According to HSEsol, the neutral Vac_Na defect (site 2 of 3) in Na3VBr6 (C2) (supercell of 30 atoms) (remark: doubtful) has a calculated widest band gap in the vicinity of the Fermi level of 0.901 eV.

According to HISS, the neutral Ge_Hf defect (site 2 of 2) in Hf2TiGeO8 (P2) (supercell of 36 atoms) has a calculated widest band gap in the vicinity of the Fermi level of 5.514 eV and a calculated HOMO-LUMO energy gap ΔE_HL of 5.514 eV.

According to HSE06, the S_Te defect (next to 1 La, 3 Na and 2 Sb) in Na2LaSbTe4 (P2/m) (1 out of 16) has a calculated widest band gap in the vicinity of the Fermi level of 1.329 eV and a calculated HOMO-LUMO energy gap ΔE_HL of 1.329 eV.

At the HSE06 level, K2LaO6I (Fm-3m) shows a calculated widest band gap in the vicinity of the Fermi level of 4.500 eV and a calculated HOMO-LUMO energy gap ΔE_HL of 4.500 eV.

According to HSE06, the Cl_Se defect (6-fold site) in K2PbZrSe4 (P2/m) (1 out of 16) (remark: doubtful: a hybrid seldom loses a moment, so this one has probably kept a false state from its start) has a calculated widest band gap in the vicinity of the Fermi level of 1.017 eV, a calculated HOMO-LUMO energy gap ΔE_HL of 0.000 eV, a total spin moment m_s of the cell of 0.000 μ_B and a largest local magnetic moment (spin contribution) of 0.000 μ_B.

According to HSE06, S substituting for F (site 2 of 4) in BaBr2F8 (I-4) (1 in 32) (remark: doubtful) has a calculated widest band gap in the vicinity of the Fermi level of 2.530 eV.

At the HSE06 level, Ti substituting for In in In2Si2O7 (C2/m) (1 in 8) shows a calculated widest band gap in the vicinity of the Fermi level of 2.784 eV, a calculated HOMO-LUMO energy gap ΔE_HL of 2.158 eV, a total spin moment m_s of the cell of 1 μ_B and a largest local magnetic moment (spin contribution) of 0.789 μ_B.

According to HSE06, the Br_S defect (site 2 of 2) in MgCd2S3 (Immm) (1 out of 15) has a calculated widest band gap in the vicinity of the Fermi level of 1.700 eV and a calculated HOMO-LUMO energy gap ΔE_HL of 0.000 eV.

At the GW (G₀W₀@r²SCAN) level, the Al_Ga defect in BaGa2B2O7 (Cmcm) (1 out of 4) shows a calculated widest band gap in the vicinity of the Fermi level of 7.039 eV and a calculated HOMO-LUMO energy gap ΔE_HL of 7.039 eV.

According to r²SCAN, a neutral O vacancy (site 1 of 3) in BaGeAs2O8 (C2/m) (36-atom cell) has a calculated widest band gap in the vicinity of the Fermi level of 2.969 eV and a calculated HOMO-LUMO energy gap ΔE_HL of 2.969 eV.

At the HSE06 level, the neutral V_O defect (next to 1 Mo) in La2GeMoO8 (I-4) (supercell of 24 atoms) shows a calculated widest band gap in the vicinity of the Fermi level of 2.145 eV and a calculated HOMO-LUMO energy gap ΔE_HL of 1.553 eV.

At the PBE0 level, the Pd_V defect in zircon lutetium orthovanadate (1 out of 6) (remark: doubtful) shows a calculated widest band gap in the vicinity of the Fermi level of 2.755 eV. Measurements on undoped LuVO4 (I41/amd) find a band gap of 3.87 eV (luminescence excitation spectra).

At the HSE06 level, the Sb_Te defect (site 2 of 2) in Cd4STe3 (Pmm2) (1 out of 12) shows a calculated widest band gap in the vicinity of the Fermi level of 1.074 eV and a calculated HOMO-LUMO energy gap ΔE_HL of 0.000 eV.

According to M05-2X, the Br_N defect in CuCNS (P6_3mc) (1 out of 8) has a calculated widest band gap in the vicinity of the Fermi level of 4.809 eV and a calculated HOMO-LUMO energy gap ΔE_HL of 4.809 eV. Experimentally, undoped CuCNS (P63mc) has a band gap of 3.6 eV.

At the r²SCAN+D3(BJ) level, the Sb_Bi defect in Mg2ScBiO6 (R3) (1 out of 4) shows a calculated widest band gap in the vicinity of the Fermi level of 2.757 eV and a calculated HOMO-LUMO energy gap ΔE_HL of 2.757 eV.

At the r²SCAN level, the Cd_Hg defect (site 2 of 2) in CuHgSeBr (Pmma) (1 out of 8) shows a calculated widest band gap in the vicinity of the Fermi level of 0.735 eV and a calculated HOMO-LUMO energy gap ΔE_HL of 0.735 eV.

At the HISS level, the neutral V_S defect in a sheet of Hf2SnS6 (supercell of 36 atoms) shows a calculated widest band gap in the vicinity of the Fermi level of 1.720 eV and a calculated HOMO-LUMO energy gap ΔE_HL of 1.720 eV.

At the r²SCAN level, the S_O defect (3-fold site) in silver aluminate (Pna2_1) (1 out of 16) shows a calculated widest band gap in the vicinity of the Fermi level of 0.936 eV and a calculated HOMO-LUMO energy gap ΔE_HL of 0.936 eV. Experiment gives undoped AgAlO2 (Pna21) a band gap of 2.95 eV (powder).

According to r²SCAN+D4, Cd6SSe2Te3 (Cm) has a calculated widest band gap in the vicinity of the Fermi level of 0.792 eV and a calculated HOMO-LUMO energy gap ΔE_HL of 0.792 eV.

At the GAM level, the neutral Se_Pb defect (next to 4 Se and 1 Te) in Pb2Cd6Se5Te3 (P1) (supercell of 32 atoms) shows a calculated widest band gap in the vicinity of the Fermi level of 0.691 eV and a calculated HOMO-LUMO energy gap ΔE_HL of 0.691 eV.

At the RS-DDH level, the neutral Vac_F defect in cubic perovskite potassium vanadium trifluoride (supercell of 40 atoms) (remark: not the ground state) shows a calculated widest band gap in the vicinity of the Fermi level of 4.007 eV, a calculated HOMO-LUMO energy gap ΔE_HL of 4.007 eV, a total spin moment m_s of the cell of 25 μ_B and a largest local magnetic moment (spin contribution) of 2.489 μ_B.

At the DD-RSH-CAM+SOC level, Li3YAs2 (C2/m) shows a calculated widest band gap in the vicinity of the Fermi level of 0.557 eV and a calculated HOMO-LUMO energy gap ΔE_HL of 0.557 eV.

According to DSH, Cs substituting for Rb in Rb2PdH6 (Fm-3m) (1 in 8) has a calculated widest band gap in the vicinity of the Fermi level of 6.141 eV and a calculated HOMO-LUMO energy gap ΔE_HL of 6.141 eV.

According to BEEF-vdW, CoCuF6 (C2/m) (remark: doubtful) has a calculated widest band gap in the vicinity of the Fermi level of 0.285 eV and a calculated HOMO-LUMO energy gap ΔE_HL of 0.285 eV.

According to r²SCAN+D4, the Lu_Sr defect (9-fold site) in Sr2BN2F (Pnma) (1 out of 16) has a calculated widest band gap in the vicinity of the Fermi level of 2.991 eV and a calculated HOMO-LUMO energy gap ΔE_HL of 0.000 eV.

At the r²SCAN level, the neutral Cu_i defect in MgLaNO (Pca2_1) (supercell of 32 atoms) shows a calculated widest band gap in the vicinity of the Fermi level of 1.277 eV and a calculated HOMO-LUMO energy gap ΔE_HL of 0.000 eV.

According to HSE06, lead zirconate (P2_1/c) has a calculated widest band gap in the vicinity of the Fermi level of 3.966 eV and a calculated HOMO-LUMO energy gap ΔE_HL of 3.966 eV.

According to HSE06, the Ag_Mn defect in CaMn2Bi2 (P-3m1) (1 out of 12) (remark: doubtful: the moment doesn't fit the electron count, so bands are partly filled on this k-mesh) has a calculated widest band gap in the vicinity of the Fermi level of 0.726 eV, a calculated HOMO-LUMO energy gap ΔE_HL of 0.000 eV, a total spin moment m_s of the cell of 5 μ_B and a largest local magnetic moment (spin contribution) of 4.446 μ_B.

At the r²SCAN+D4 level, the neutral V_O defect (site 2 of 4) in BaThP2O8 (C2/c) (supercell of 48 atoms) shows a calculated widest band gap in the vicinity of the Fermi level of 4.019 eV and a calculated HOMO-LUMO energy gap ΔE_HL of 4.019 eV.

At the HSE06 level, Zn substituting for B in SrB2PtO6 (R-3) (1 in 8) shows a calculated widest band gap in the vicinity of the Fermi level of 3.123 eV, a calculated HOMO-LUMO energy gap ΔE_HL of 0.000 eV, a total spin moment m_s of the cell of 1 μ_B and a largest local magnetic moment (spin contribution) of 0.192 μ_B.

At the r²SCAN-L level, strontium fluoroberyllate (P2_1/c) shows a calculated widest band gap in the vicinity of the Fermi level of 7.973 eV and a calculated HOMO-LUMO energy gap ΔE_HL of 7.973 eV.

At the PBEsol level, MgZn5SSe5 (Pm) shows a calculated widest band gap in the vicinity of the Fermi level of 1.437 eV and a calculated HOMO-LUMO energy gap ΔE_HL of 1.437 eV.